AgCu intermetallic in No. 129 | HSE | calculated energy band gap: 0.00 eV
sulfuric acid in No. 15, at 3 GPa | PET-OMAD-S+D3(BJ) (machine-learned potential) | cell volume per atom: 9.2 Å³/atom [experimental value: H2SO4 (C2/c) at ambient pressure: volume 11.15 Å³/atom (diffraction)]
Ti₂TaAlC₂ (titanium tantalum aluminum carbide) in No. 186 | GGA-PBEsol | bulk modulus B0: 187 GPa
BaWAs3 in C2/m, at 1.5 GPa | GGA-PBEsol | DOS within ~0.2 eV of EF: 0.400 states/eV per atom
NbS in P-6m2, -1% biaxial strain in the (10-10) plane | r²SCAN | lowest zone-center optical phonon frequency (negative if imaginary): 361.6 1/cm
NiWTe (nickel tungsten telluride) in No. 156 | r2SCAN+rVV10 (remark: without LO-TO splitting) | highest phonon wavenumber at q = 0 (without LO–TO splitting): 194 1/cm
KMgPCl₆ in No. 149, +2.4% biaxial strain in the (10-10) plane | LDA | elastic strain energy: 2.855 meV atom⁻¹ | avg. in-plane stress (+ = tension): 0.703 GPa
Zr₂CN in No. 51 | rev-vdW-DF2 | DOS within ~0.2 eV of EF: 0.394 states/eV per atom
HgBe2SSe2 in P3m1 | HSE | cell volume per atom: 19.7 Å³/atom
AgTlSnCl3F3 in P1 | GGA-PBEsol (remark: doubtful) | mh* (harmonic average over directions): 4.446 m0
MgAl₂TiO₆ (magnesium aluminum titanium oxide) in No. 146 | MACE-MPA-0 (machine-learned potential) | enthalpy of formation: -3.09 eV per atom
Au₇Co intermetallic in No. 225 | SCAN+rVV10 (remark: not the ground state) | cell volume per atom: 16.4 Å³/atom
LuCoIrGe₂ (lutetium cobalt iridium germanide) in No. 119, -1.5% biaxial strain in the (001) plane | r²SCAN | lowest zone-center optical phonon frequency (negative if imaginary): 95.13 1/cm
MnCoNiTl intermetallic in No. 216 | GGA-PBEsol | cell volume per atom: 13.5 Å³/atom
Sc₂CSb in No. 194 | CHGNet 0.3.0 (machine-learned potential) | lowest zone-center optical phonon frequency (negative if imaginary): 21.12 1/cm
tin(II) iodide in No. 156, +3.38% shear strain between [0001] and [1-100] | r2SCAN+rVV10 (remark: without LO-TO splitting) | highest phonon wavenumber at q = 0 (without LO–TO splitting): 152 1/cm
CuPN₂ in No. 122 | PET-OMat-S (machine-learned potential) | cell volume per atom: 9.8 Å³/atom
TlInTeS₄ in No. 82 | LDA (remark: doubtful: it includes the strain energy of another functional's geometry) | enthalpy of formation: -0.27 eV per atom
Mo₂RuAl₃ intermetallic in No. 194 | GGA-PBEsol | DOS within ~0.4 eV of EF: 0.545 states/eV per atom | polycrystalline shear modulus in the Voigt-Reuss-Hill approximation: 108.6 GPa | E_VRH: 274.5 GPa | second-order elastic constant C11: 330.7 GPa | second-order elastic constant C12: 95.04 GPa | second-order elastic constant C13: 135.5 GPa
Y6InSnC2 in Fm-3m | HSE | DOS within ~0.2 eV of EF: 0.260 states/eV per atom | polycrystalline shear modulus in the Voigt-Reuss-Hill approximation: 72.03 GPa | E_VRH: 168.9 GPa | second-order elastic constant C11: 190.9 GPa | second-order elastic constant C12: 33.52 GPa | second-order elastic constant C44: 67.90 GPa
Y₂SiTe in No. 141 | GGA-PBEsol | enthalpy of formation: -1.12 eV per atom
Cu₂HgIn₂Se₄S in No. 8 | HSE | enthalpy of formation: -0.53 eV per atom
NbSi₄C₂Ge₃ in No. 44 | GGA-PBEsol (remark: without LO-TO splitting) | highest phonon wavenumber at q = 0 (without LO–TO splitting): 781 1/cm
Al₃PAs₂ in No. 119 | vdW-DF3-opt1 | lowest zone-center optical phonon frequency (negative if imaginary): 91.22 1/cm